Computed values

formula	symmetry	case	lab value	method	calculated energy gap [eV]
half-Heusler TiPtGe	F-43m	under biaxial strain of +1.5% in the (110) plane	-	SCAN+rVV10	1.04
ε-indium(III) sulfide	-	+1.5% shear, axes [0001] and [1-100]	unstrained In2S3 (I41/amd): band gap 2.12 eV (powder, optical characterisation)	hybrid DFT (HSE06)	1.45